Simulation summary

According to r2SCAN, the LaTi2Ga4(100) surface [I4/mmm] (13.7 Å film) has a workfunction of 4.35 eV.

According to HSE12s, the (110) surface of HfPd2Ag [P4/mmm] (9.6 Å film) has a workfunction of 4.32 eV.

According to PBEsol, the (100) surface of Ag2ZnIn [I4/mmm] (8.3 Å film) has a workfunction of 4.37 eV.

At the HISS level, the Nb4GaSb2(101) surface [I4/mcm] (8.9 Å film) shows a workfunction of 4.13 eV.

At the PBEsol level, the (11-20) surface of Cr2TaNbC4 [R-3m] (4.6 Å film) shows a workfunction of 4.46 eV.

At the PBEsol level, the Co2NiCu3(11-20) surface [P3m1] (6.2 Å film) shows a workfunction of 4.59 eV.

According to MVS, the (001) surface of Y5Bi4S [I4/m] (9.2 Å film) has a workfunction of 3.43 eV.

According to LDA, the (100) surface of BaIn4Bi2 [P42/mnm] (9.1 Å film) has a workfunction of 4.07 eV.

According to r2SCAN, the diyttrium carbide(001) surface [Fd-3m] (12.8 Å film) has a workfunction of 2.83 eV. Experiment gives Y2C (R-3m) a work function of 2.9 eV (polycrystal, photoelectron spectroscopy).

At the r2SCAN level, the MgPd5Ag4(110) surface [P4/mmm] (4.5 Å film) shows a workfunction of 4.70 eV.

At the HISS level, a (100) surface slab of In8Se (about 11 Å thick, with Ga for the outermost In) (remark: doubtful: this k-mesh is coarse for a metal) shows a workfunction of 4.04 eV.

According to WC, the SrAuCuSi2(100) surface [I-4m2] (8.5 Å film) has a workfunction of 3.54 eV.

At the r2SCAN level, a (010) surface slab of TiNi5 (about 10 Å thick, with Cu for the outermost Ni) shows a workfunction of 4.54 eV.

At the HSE06 level, the V4C2PS(11-20) surface [P-6m2] (7.6 Å film) shows a workfunction of 5.12 eV.

According to r2SCAN, the ZrPt2Si2(100) surface [P4/nmm] (5.8 Å film) has a workfunction of 4.73 eV.

According to optPBE-vdW, the YNi4GaAl2(11-20) surface [R-3m] (8.0 Å film) has a workfunction of 4.46 eV.